Simulation summary

compound	symmetry	system	functional	remark	volume per atom [Å³ per atom]	expt.
NbIr3	Pm-3m	+1.5% biaxial strain in the (001) plane	AM05	-	14.9	unstrained NbIr3 (Pm-3m): volume = 14.72 Å³/atom (diffraction)
gold iridium sulfide AuIrS₂	R3̄m	-	PET-OMAD-S+D3(BJ) (machine-learned potential)	-	18.2	-
L12 TiPd₃	-	under biaxial strain of -0.75% in the (111) plane	SevenNet-l3i5 (machine-learned potential)	-	15.0	unstrained TiPd3 (Pm-3m): volume = 13.94 Å³/atom (diffraction)
CaLa₂SiO₆	R3̄	-	DFT-r2SCAN	-	12.4	-
Ba₄H₄At₃Cl	I4mm	-	r2SCAN+SOC	-	30.1	-
Sr2Pb	Fm-3m	-	SCAN	-	43.1	Sr2Pb (Pnma): volume = 38.47 Å³/atom (diffraction)
Ni9InSb2	P-3m1	-	WC	-	12.5	-
2H-WS2	P63/mmc	-	r2SCAN+rVV10	-	18.1	volume = 17.68 Å³/atom (diffraction)
MgCdSSe	P3m1	+1% biaxial strain in the (0001) plane	AM05	-	26.0	-
In₆NP₂As₃	P3m1	-	PET-OMAD-S (machine-learned potential)	-	25.0	-
Mg-Pt-Pd compound MgPt₆Pd	Fm3̄m	-	DFT-PBEsol	-	14.9	-
Y2HfGa5	I4mm	-	PET-OMat-S (machine-learned potential)	-	20.1	-
manganese zinc cobalt selenide MnZn₂CoSe₄	P4̄2m	+1.5% strain applied along the [001] axis	MACE-MPA-0 (machine-learned potential)	doubtful: it relaxed to a cell whose proportions differ from the given one's by over 8%	23.3	-
SnPbCd₂SeTe₃	Pm	-	BEEF-vdW	-	36.3	-
Rb₂Ag₂SeTe	P6̄m2	-	DFT-PBEsol	-	31.1	-
Sn2Sb2STe4	P-3m1	-	rVV10	-	32.1	-
Zr-Co-Ni-Pt compound Zr₈Co₂NiPt	P422	-	DFT-PBEsol	-	18.2	-
OsGaTl	I4mm	-	PET-OMat-S (machine-learned potential)	-	18.4	-
Sr-Ru-Ir compound Sr₈RuIr₃	Pm3̄m	+2% strain applied along the [111] axis	DFT-PBEsol	-	30.3	-
platinum cobalt nickel germanide Pt₂Co₅NiGe₄	Fmm2	-	DFT-PBEsol	-	12.7	-
Ti6Mn3TlSn2	Cmmm	-	DFT-r2SCAN	-	16.3	-
Cr-In compound CrIn₄	Im3̄m	-	DFT-PBEsol	-	23.1	-
MoGeO2	C2/m	-2% biaxial strain in the (010) plane	DFT-PBEsol	-	11.4	-
potassium mercury telluride K₂HgTe	Fm3̄m	-	DFT-HSE06	-	36.8	-